crystal & space group & case & experimental value & functional & remark & result \\
\hline
Al4Cu2Ir & Cmmm & at 1.5 GPa & - & DFT-r2SCAN & - & a 6.064 Å; lattice parameter b 8.065 Å; length of lattice vector c 4.062 Å; D_calc 7.143 g/cm³; average nearest-neighbor distance 2.519 Å; shortest Cu–neighbor distance in the first coordination shell 2.516 Å \\
La2Mn3Si4Zn & P-4m2 & - & - & DFT-r2SCAN & - & electronic DOS in a window of about ±0.2 eV centered on the Fermi energy 0.469 states/eV per atom; spin polarization near the Fermi level -41.14 %; maximum spin magnetic moment on a single atom 3.497 μ_B \\
strontium hexafluorogermanate (SrGeF6) & R-3m & - & - & PET-MAD-S 1.6 (machine-learned potential) & - & volume per atom 12.4 Å3/atom \\
Ge5Se6 & R-3m & - & - & vdW-DF2 & doubtful: it relaxed to a cell whose proportions differ from the given one's by over 8% & ΔEf -0.24 eV atom⁻¹ \\
Al3Co4Ni & Immm & - & - & SevenNet-l3i5 (machine-learned potential) & - & softest optical mode frequency at q = 0 (negative if unstable) -32.65 cm-1 \\
C14H12O8S4 & P-1 & +1% uniaxial strain along [001] & - & rVV10 & doubtful: the cell isn't fully relaxed & effective mass of electrons 3.20 mₑ \\
KC2N2I & C2/m & - & - & DFT-r2SCAN & - & calculated band-gap energy 4.82 eV \\
PdPb3P4 & I-42m & - & - & optB86b-vdW & - & electronic DOS in a window of about ±0.2 eV centered on the Fermi energy 0.268 states/eV per atom \\
AgMg5 & I4/mcm & - & - & DFT-PBEsol & without LO-TO splitting & highest optical phonon frequency at Γ 287 cm-1 \\
Li2SnTe3 & Cc & - & - & SevenNet-0 (machine-learned potential) & - & transverse sound velocity vt of the polycrystalline aggregate 1.216 km s⁻¹; Debye temperature (elastic) 127.0 K \\
Ag2GaLa4Pb & R-3m & +2.4% uniaxial strain along [11-20] & - & DFT-PBEsol & - & electronic DOS in a window of about ±0.2 eV centered on the Fermi energy 0.968 states/eV per atom; energy difference ΔE with respect to the unstrained lattice 1.645 meV per atom; uniaxial normal stress (compression negative) 0.819 GPa \\
Co2RuSi4W2 & P3m1 & - & - & DFT-r2SCAN & - & calculated band-gap energy 0.25 eV \\
O6Pb2TaTi & P4/mmm & - & - & PBEsol+DMFT & - & long-time d-shell moment in the paramagnet (maximum over sites) 0.269 μ_B; largest equal-time local magnetic moment of any d shell 1.268 μ_B; quasiparticle mass enhancement factor m*/mb 1.355 \\
C11H17NO3 & P1 & - & volume 8.79 Å³/atom (150 K, diffraction) & PET-MAD-S 1.6+D3(BJ) (machine-learned potential) & doubtful: the cell isn't fully relaxed & volume per atom 8.5 Å3/atom \\
TaNb2Se6H3 & Cm & Cm order with 33% unlike pairs & - & B1WC & doubtful: it includes the strain energy of another functional's geometry & total energy with respect to the Cm configuration with 67% unlike-atom pairs 0.377 meV per atom \\
chalcopyrite copper gallium disulfide & - & +1.5% uniaxial strain along [100], other dimensions held & unstrained CuGaS2 (chalcopyrite, I-42d): band gap 2.38 eV (298 K) & DFT-HSE06 & - & calculated band-gap energy 2.13 eV \\
CrCl2 & P21 & - & - & HISS & - & total magnetic moment per atom 0.00 μ_B/atom \\
As2GaIn3Sb2 & Fmm2 & - & - & DFT-PBEsol & - & a 8.731 Å; lattice parameter b 8.776 Å; length of lattice vector c 12.39 Å; D_calc 5.652 g/cm³; average nearest-neighbor distance 2.597 Å; shortest In–neighbor distance in the first coordination shell 2.654 Å \\
calcium nitride chloride (Ca2NCl) & R-3m & +1.5% shear strain between [1-100] and [11-20] & - & DFT-PBEsol & - & εs 13.4 \\
CoFeTi2 & P4/mmm & - & - & RPA@PBEsol & doubtful: it includes the strain energy of another functional's geometry & ΔEf -0.33 eV atom⁻¹ \\
C5H4N2O2 & P2_1/m & at 4 GPa & - & PET-OMAD-S+D3(BJ) (machine-learned potential) & - & softest optical mode frequency at q = 0 (negative if unstable) 57.84 cm-1 \\
Ag5Cu3 & I4mm & -3% uniaxial strain along [100] & - & DFT-HSE06 & - & electronic DOS in a window of about ±0.2 eV centered on the Fermi energy 0.224 states/eV per atom; energy difference ΔE with respect to the unstrained lattice 2.585 meV per atom; uniaxial normal stress (compression negative) -1.116 GPa \\
Cu3Ni3Ru & I4mm & - & - & DFT-r2SCAN & - & total magnetic moment per atom 0.33 μ_B/atom \\
α-Ga4GeO8 & - & +3% uniaxial strain along [010] & - & TM & - & calculated band-gap energy 2.30 eV \\